According to r2SCAN, TiNiAu in I4mm, #107 has a unscreened plasma energy of free electrons of 3.85 eV, a least unscreened plasma energy over polarisations of 2.68 eV, a lowest plasmon of 12.38 eV, an interband onset of 0.44 eV, a sunlight absorbed by an opaque piece of 48 % and a daylight through a 10 nm film of 16 %.

According to r²SCAN+rVV10, Hg2SnI2 in Cmmm, #65 has a volume of 36.0 Å³/atom.

According to r2SCAN, La3MgPd12 in P4/mmm, #123 has an interband ε2 (3 eV) of 18 and an interband ε2 (5 eV) of 10.

At the r2SCAN level, RaGdCuO2(BO3) in P4bm, #100 shows a nearest neighbours (B–O) of 1.38 Å, a nearest neighbours (Cu–O) of 1.92 Å, a nearest neighbours (Gd–O) of 2.43 Å and a nearest neighbours (Ra–O) of 2.81 Å.

According to r2SCAN, CrFe2As6 in P2/m, #10 has a net moment of 0.00 μB/atom.

At the r²SCAN+rVV10 level, Fr2Pt3Te4 in Fmmm, #69 shows an energy of formation of -0.70 eV/atom.

According to r2SCAN, AgCuSn2S4 in Fmm2, #42 has a states at the Fermi level of 0.13 per eV per atom.

According to r²SCAN+rVV10, K2MnPu2Se6 in C2/m has a site moments (Mn) of 4.29 μB and a site moments (Pu) of 4.34 μB.

According to r²SCAN+U, hexagonal Cs2NaFeF6 has a shear modulus of 19.5 GPa, a Young's modulus of 50.1 GPa, a Poisson ratio of 0.28, a density of 4.43 g/cm³, a hydrostatic bulk modulus of 38.7 GPa and a universal anisotropy index of 0.08.

According to r2SCAN, NiPt2Zn in P4/mmm, #123 (remark: metallic, and in good metals electrons carry most of the heat) has a bulk over shear modulus of 2.72, a longitudinal sound speed of 4.50 km/s, a transverse sound speed of 2.24 km/s, a mean sound speed of 2.51 km/s, a Debye temperature of 313 K and a minimum lattice thermal conductivity of 0.88 W/(m K).

At the HSE06 level, ScCmO4 in P4/mmm shows a theoretical band gap of 0.00 eV.

At the r2SCAN level, CaIrZnGe in R3m, #160 shows a volume of 20.2 Å³/atom.

At the r²SCAN + SOC level, Y2GeMoO8 in I-4, #82 shows a valence spin splitting of 10 meV and a conduction spin splitting of 0.00 meV.

According to r2SCAN, Ti6CuC4 in Cmcm, #63 has a nearest neighbours (Ti–C) of 2.08 Å and a nearest neighbours (Ti–Cu) of 2.48 Å.

According to r2SCAN, CsCuCdO2 in P2/c, #13 has an electrons per atom (filled shells, Cs 5p) of 5.9, a band centre from the valence band top (filled shells, Cs 5p) of -8.37 eV, an electrons per atom (filled shells, Cu 3d) of 9.5, a band centre from the valence band top (filled shells, Cu 3d) of -1.64 eV, an electrons per atom (filled shells, Cd 4d) of 9.9 and a band centre from the valence band top (filled shells, Cd 4d) of -7.69 eV.

At the HSE06 level, MnGa2O4 in C2/m, #12 shows a sizes of the largest moments within atomic spheres (Mn) of 4.25 μB. When MnGa2O4 (spinel, Fd-3m) is measured, the ordered moment is 3.6 μB (for Mn, Mn2+ on tetrahedral A sites, neutron diffraction).

At the HSE06 level, Ba6RhN2Br3 in C2/m, #12 shows a theoretical band gap of 1.84 eV.

At the r2SCAN level, Ti6MnIr5 in Cmmm shows a largest spin moment within a sphere of 0.95 μB.

According to r²SCAN shifted to the HSE06 gap, LiMg2HgF8 in Cmmm, #65 has a refractive index at long wavelengths of 1.73, an electronic permittivity of 2.99, a refractive index at 589 nm of 2.37, a birefringence at long wavelengths of 0.417, a birefringence at 589 nm of 1.250 and an onset of direct absorption at 1 per μm of 1.77 eV.

According to HSE06, CsSbH2Cl8 in P-1 has a theoretical band gap of 3.40 eV.

At the r²SCAN+rVV10 shifted to the HSE06 gap level, Sc2Se3 in P-3m1, #164 shows a refractive index at 589 nm (across c) of 3.16 and a refractive index at 589 nm (along c) of 2.79.

At the r2SCAN level, Co3Ni2Ir6 in P-1, #2 shows a mean Bader basin volume (Co) of 9.9 Å³, a mean Bader basin volume (Ni) of 10.1 Å³ and a mean Bader basin volume (Ir) of 15.3 Å³.

At the r²SCAN shifted to the HSE06 gap level, SrSnGeO5 in C2/c, #15 shows a refractive index at 589 nm (at 6° from a) of 1.81, a refractive index at 589 nm (nearly perpendicular to the ab plane) of 1.83 and a refractive index at 589 nm (along b) of 1.85.

At the r2SCAN level, Li2PtGa2 in R-3m shows a quadrupole coupling size (Ga) of 25.7 MHz and a highest NQR line (Ga) of 12.8 MHz.

At the r2SCAN level, Li2CdSn in F-43m, #216 shows a shear modulus of 27.5 GPa, a Young's modulus of 67.9 GPa, a Poisson ratio of 0.24, a density of 5.25 g/cm³, a hydrostatic bulk modulus of 42.8 GPa and a universal anisotropy index of 3.2.

At the r2SCAN level, La5Sn3N in P63/mcm, #193 shows a states at the Fermi level of 0.24 per eV per atom.

At the r2SCAN level, tin-119 Mössbauer spectra of La2Au3Ga4Sn in P-4m2, #115 shows an isomer shift against CaSnO3 or SnO2 (Sn) of 1.99 mm/s, a quadrupole splitting (Sn) of 1.29 mm/s, a field gradient Vzz (Sn) of -15.6 ×10²¹ V/m² and a field gradient's asymmetry (Sn) of 0.00.

According to r²SCAN+rVV10, Cs2BrF in P4/nmm has a hole mass (in the ab plane) of 7.3 m_e and a hole mass (along c) of 14 m_e.

According to r2SCAN, ordered NiRh2Ga0.5Al0.5 in P4/mmm, #123 has a permittivity at 633 nm (ε1) of 0.45 and a permittivity at 633 nm (ε2) of 36.

At the r²SCAN+rVV10 level, Tl3PbBr5 in P212121, #19 shows a volume of 32.3 Å³/atom. In experiments on it, the volume is 33.08 Å³/atom (diffraction).

According to r2SCAN, Fe3Ge in Pmmn, #59 has a unscreened plasma energy of free electrons of 5.12 eV, a least unscreened plasma energy over polarisations of 4.70 eV, a lowest plasmon of 18.97 eV, a plasmonic quality −ε1/ε2 at 633 nm of 0.12, a sunlight absorbed by an opaque piece of 38 % and a daylight through a 10 nm film of 25 %.

According to r2SCAN, Pd6Ag5Bi in Immm (remark: metallic, and in good metals electrons carry most of the heat) has a bulk over shear modulus of 3.52, a longitudinal sound speed of 3.96 km/s, a transverse sound speed of 1.80 km/s, a mean sound speed of 2.03 km/s, a Debye temperature of 236 K and a minimum lattice thermal conductivity of 0.64 W/(m K).